First-principles data

We ran DFT-r2SCAN on tetragonal LaCoSiN (P4/nmm, No. 129) and found that its mean Bader charge on lanthanum atoms is 1.78 e, its mean Bader charge on cobalt atoms is -0.61 e, its mean Bader charge on silicon atoms is 0.87 e and its mean Bader charge on nitrogen atoms is -2.04 e.
When FeUI6 (C2/m) is calculated with r2SCAN+U+rVV10, the mean Bader atomic volume of iron is 13.2 Å3, the mean Bader atomic volume of uranium is 21.4 Å3 and the mean Bader atomic volume of iodine is 47.1 Å3.
We ran DFT-r2SCAN on orthorhombic BaCu3 (Pmmn, No. 59) and found that its mean Bader charge on barium atoms is 1.14 e and its mean Bader charge on copper atoms is -0.38 e.
When rhombohedral SrAm2(PO4)2 (R-3m, No. 166) is calculated with DFT-r2SCAN, the magnetization is 0.97 T.
When cementite-type Ni3C is calculated with DFT-r2SCAN, the L* value is 79, the a* coordinate in CIELAB color space is 2, the b* (CIELAB color) is 5 and the C*_ab is 6.
We ran r2SCAN+rVV10 on monoclinic Tl3AcSc2Se6 (C2/m, No. 12) and found that its mean atomic volume is 28 A^3/atom.
We ran DFT-r2SCAN on monoclinic BaB2S4 (P21/c, No. 14) and found that its calculated band gap is 3.0 eV.
We ran DFT-r2SCAN on tetragonal CaPdAuGa2 (P4/nmm, No. 129) and found that its density of states at the Fermi energy is 0.39 per eV per atom.
When hexagonal CaMg2Al6O12 (P-6, No. 174) is calculated with DFT-r2SCAN, the energy separation between the two highest valence bands is 0.00 eV.
When hexagonal GeI2 (P63mc, No. 186) is calculated with r2SCAN+rVV10, the calculated direct band gap with SOC is 2.05 eV. As measured, GeI2 (P-3m1) has a band gap of 2.59 eV (optical measurement).
We ran DFT-r2SCAN on tetragonal Ta4GeSi (P4/mcc, No. 124) and found that its electron occupation of the 3p subshell per silicon atom is 2.9 and its centre of gravity of the occupied Si 3p states with respect to the Fermi energy is -4.64 eV.
When MgCN2 (R-3m) is calculated with DFT-r2SCAN, the zz component of the N electric-field-gradient tensor in its principal axis system is 1.97 ×10²¹ V/m², the N-site field-gradient asymmetry parameter is 0.00, the magnitude of C_Q(N) is 0.974 MHz and the frequency of the uppermost N NQR line is 0.730 MHz.